First-principles data

formula  space group  case  method  remark  result  experimental value
SrLa2O4  Fd-3m  Sc substituting for La, 1 in 8  DFT-r2SCAN  -  substitution energy E$_{sub}$ -0.2 eV  -
ilmenite SnTiO$_3$  -  two-dimensional crystal, thickness 1 layer  optPBE-vdW  -  conduction band minimum below the vacuum level 3.3 eV  -
Zr2NbSe6  -  As substituting for Se (next to 1 Nb and 2 Zr) in a sheet, 1 in 18  r2SCAN+D3(BJ)-ATM  -  electron work function 5.2 eV  -
cubic Mn$_2$FeGa  Fm$\bar{3}$m  (1 1 0) facet, slab thickness = 8.2 Å  DFT (LDA)  -  electron work function 4.5 eV  -
monoclinic Ga$_3$Al$_2$N$_4$P  Cm  neutral gallium vacancy (site 3 of 3), vs. pure elements, 30 atoms/cell  DFT-r2SCAN  -  defect formation enthalpy ΔH$_f$ 2.9 eV  -
trigonal BaMnZnF$_6$  P312  -  TASK  -  largest single-site spin moment (m$_{max}$) 4.698 μB  -
Ni3Si  P63/mmc  Al substituting for Ni, 1 in 18  SOGGA11  -  density of states within about 0.4 eV of the Fermi energy 0.650 states/eV per atom  -
tetragonal Sr$_2$Zn$_4$InAl$_3$  P$\bar{4}$m2  -  r2SCAN+D3(BJ)-ATM  -  density of states within about 0.4 eV of the Fermi energy 0.352 states/eV per atom  -
tetragonal VPt$_{12}$Au$_3$  P4/mmm  -  DFT (LDA)  -  density of states within about 0.4 eV of the Fermi energy 1.125 states/eV per atom  -
rhombohedral K$_3$Au$_3$As$_2$  R$\bar{3}$m  -  r2SCAN+D3(BJ)  -  calculated widest DOS gap near the Fermi level E$_F$ 1.294 eV; calculated HOMO-LUMO gap 1.294 eV  -
rhombohedral Ta$_2$VFe$_3$  R$\bar{3}$m  neutral antisite tantalum on the vanadium sublattice, vs. pure elements, 24 atoms/cell  r2SCAN+rVV10  doubtful  defect formation enthalpy ΔH$_f$ 0.7 eV  -
rhombohedral Be$_3$HgTeS$_3$  R3m  -  DFT (LDA)  -  conduction-band effective mass 0.19 m0  -
cubic Ba$_2$YHfO$_6$  Fm$\bar{3}$m  -  vdW-DF2  -  density of states within about 0.4 eV of the Fermi energy 0.833 states/eV per atom  -
orthorhombic WMoS$_3$Se  Pmc2$_1$  two-dimensional crystal, number of layers: 2  HISS+SOC  -  calculated smallest direct gap 1.699 eV  -
rhombohedral GaAlO$_3$  R3c  -  DFT-r2SCAN  -  atomic volume 9 Å³ per atom  -
monoclinic GaAl$_4$PAs$_4$  Cm  (0 1 0) facet, slab thickness = 6.0 Å  DFT-r2SCAN  -  conduction band minimum below the vacuum level 5.0 eV  -
AuBiAs  P213  (001) surface, 9.8 Å film  PBEsol+D3(BJ)  -  calculated bandgap energy 0.0 eV  -
monoclinic YScAlN$_3$  Cm  -  DFT-HSE06  -  compression modulus 168 GPa  -
orthorhombic CaCuSn  Pnma  neutral antisite tin on the calcium sublattice, vs. pure elements, 24 atoms/cell  PET-OMat-S (machine-learned potential)  -  defect formation enthalpy ΔH$_f$ 1.8 eV  -
rhombohedral Ta$_3$TiV$_6$W$_2$  R3m  -  DFT-r2SCAN  -  enthalpy of formation -0.1 eV atom⁻¹  -
tetragonal YAuBi$_2$  P4/mmm  neutral gold vacancy, vs. pure elements, 32 atoms/cell  vdW-DF2  doubtful: it includes the strain energy of another functional's geometry  defect formation enthalpy ΔH$_f$ 0.0 eV  -
rhombohedral Ta$_2$Mo$_5$  R$\bar{3}$m  (10$\bar{1}$1) facet, slab thickness = 11.4 Å  DFT-PBEsol  -  surface energy per unit area 3.5 J/m^2  -
trigonal diplutonium trioxide  P$\bar{3}$m1  -  LDA+U  -  largest single-site spin moment (m$_{max}$) 4.247 μB  ordered moment = 0.6 μB (for Pu, below 19 K, by neutron diffraction, on a polycrystal)
hexagonal Rb$_2$NaAs  P6$_3$/mmc  -  MACE-MPA-0 (machine-learned potential)  -  frequency of the lowest Γ-point optical mode (negative values denote imaginary frequencies) 30.95 1/cm  -
Ba3Pt4Sn4  I-42m  Sr substituting for Ba, 1 in 9  DFT-HSE06  doubtful: it includes the strain energy of another functional's geometry  substitution energy E$_{sub}$ 0.0 eV  -
La4PtSeS2  P2/m  -  SCAN+rVV10  -  density of states within about 0.4 eV of the Fermi energy 0.644 states/eV per atom  -
rhombohedral Ti$_2$V$_3$Fe  R$\bar{3}$m  substitutional niobium on the titanium site, 12.5% Nb-doped  DFT-r2SCAN  -  a 5.020 Å; c-axis length 11.60 Å; mean distance between the dopant and its 16 nearest neighbours 2.928 Å; atomic volume change ΔΩ/Ω$_0$ 0.343 %  -
PdBiSe  P213  (001) surface, 9.6 Å film  DFT-r2SCAN  -  avg. NN distance r$_{NN}$ 2.622 Å; film thickness measured between the outermost atomic centers 8.035 Å; minimum nearest-neighbour distance 2.560 Å  -
alpha-PbO2-type magnesium difluoride  -  substitutional bismuth on the magnesium site, substitution level 1/8  DFT-HSE06  -  a 4.595 Å; b lattice parameter 5.746 Å; c-axis length 5.333 Å; mean distance between the dopant and its 6 nearest neighbours 2.381 Å; atomic volume change ΔΩ/Ω$_0$ 8.737 %  -
monoclinic TeSO$_4$  Cc  substitutional chlorine on the oxygen site (site 2 of 4), substitution level 1/16  DFT-PBEsol  -  net spin magnetic moment per cell 1 μB; largest single-site spin moment (m$_{max}$) 0.177 μB  -
tetragonal Sc$_{12}$TiIn$_3$  P4/mmm  substitutional aluminum on the indium site (site 1 of 2), substitution level 1/6  DFT-r2SCAN  -  density of states within about 0.4 eV of the Fermi energy 1.328 states/eV per atom  -
Hf4Rh3Zn  I4/mmm  (100) surface, 4.6 Å film  DFT-HSE06  -  density of states within about 0.2 eV of the Fermi energy 0.722 states/eV per atom  -